DFT results

With PBE, we obtain for 2H-YCuO₂ (P6₃/mmc) a lattice constant a of 3.552 Å, a lattice constant c of 11.45 Å, a density of 4.897 g/cm³, a mean distance to the nearest neighbour of 1.949 Å, a shortest distance from O to its first shell of neighbours of 1.833 Å and a longest distance from O to its first shell of neighbours of 1.833 Å. Experiment gives it a = 3.522, c = 11.42 Å (powder).
Calculations on SrFe2Al9 (P6/mmm) with PBE yield a lattice constant a of 7.985 Å and a lattice constant c of 3.874 Å.
With r2SCAN+D3(BJ), we obtain for GeSiAs₂Cl₂ (Pmm2) a lattice constant a of 3.630 Å, a lattice constant b of 3.692 Å, a lattice constant c of 11.39 Å, a density of 3.497 g/cm³ and a mean distance to the nearest neighbour of 2.335 Å.
Calculations on CaMnBi₂ (I4̄m2) with PBEsol yield a lattice constant a of 4.447 Å, a lattice constant c of 21.09 Å, a density of 8.168 g/cm³, a mean distance to the nearest neighbour of 3.003 Å, a shortest distance from Bi to its first shell of neighbours of 2.776 Å and a longest distance from Bi to its first shell of neighbours of 3.392 Å.